Simulation summary

Formula & Symmetry & System & Method & Result & observed \\
\hline
β-CsSnI$_{3}$ & - & (110) surface plane, outermost layer half a plane of Sn$_{2}$I$_{2}$, subsurface I, from the bulk band edges & r2SCAN+rVV10 & E$_{vac}$ − E$_{VBM}$ 4.34 eV & CsSnI3 (Pnma): ionisation energy 5.63 eV (powder, He I UPS after Ar sputtering) \\
ZrS & P4/nmm & (111) surface plane, outermost layer S, subsurface Zr & r2SCAN meta-GGA & displacement of surface sulfur atoms away from the middle of the slab 0.10 angstrom & - \\